hafnium vanadium carbide Hf<sub>2</sub>V<sub>2</sub>C<sub>3</sub> (C2/m, No. 12), (001) surface
functional: r²SCAN
vacuum work function: 3.99 eV

BiGeTe3 (R3m)
functional: r2SCAN+rVV10
net spin moment: 0.00 μB per atom

BaLa<sub>4</sub>Si<sub>3</sub>O<sub>13</sub> (P6<sub>3</sub>, No. 173)
functional: r²SCAN
energy to release solid SiO<sub>2</sub>: 1.40 eV per formula unit of SiO₂

Zn<sub>3</sub>O(Se<sub>2</sub>)(TeO<sub>3</sub>) (P2<sub>1</sub>3, No. 198)
functional: r2SCAN+rVV10
formation energy from the elements: -0.96 eV/atom

gold niobium nitride AuNbN<sub>2</sub> (R-3m, No. 166), (01-12) surface
functional: r²SCAN
surface energy per unit area: 0.62 J/m²

TaMn<sub>2</sub>Fe<sub>6</sub> intermetallic (Cmc2<sub>1</sub>, No. 36)
functional: r²SCAN
formation energy from the elements: 0.00 eV/atom

Pm3Sc3Tl2C2 (R-3m)
functional: r²SCAN
remark: 4f moments left out
net spin moment: 0.00 μB per atom

PdCrSe3 (P-31m)
functional: r2SCAN+rVV10
formation energy from the elements: -0.54 eV/atom

calcite-type ScBO<sub>3</sub>
functional: r²SCAN
volume: 10.0 Å3/atom
experiment: volume 9.93 Å³/atom (diffraction)

Li2BeCl4 (Pmn21)
functional: r2SCAN0
formation energy from the elements: -1.93 eV/atom
experiment: Li2BeCl4 (phase not stated): formation enthalpy -1320 kJ/mol (298 K)

AlGeBi (R-3m, No. 166)
functional: r2SCAN+rVV10
net spin moment: 0.00 μB per atom

niobium carbide NbC<sub>6</sub> (R-3m, No. 166)
functional: r²SCAN
crystallographic density D<sub>x</sub>: 4.38 g cm⁻³
formation energy ΔE<sub>cp</sub> relative to the most competing phases: 553 meV atom⁻¹
cohesive energy per atom: 7.08 eV/atom
DOS(E<sub>F</sub>): 0.16 per eV per atom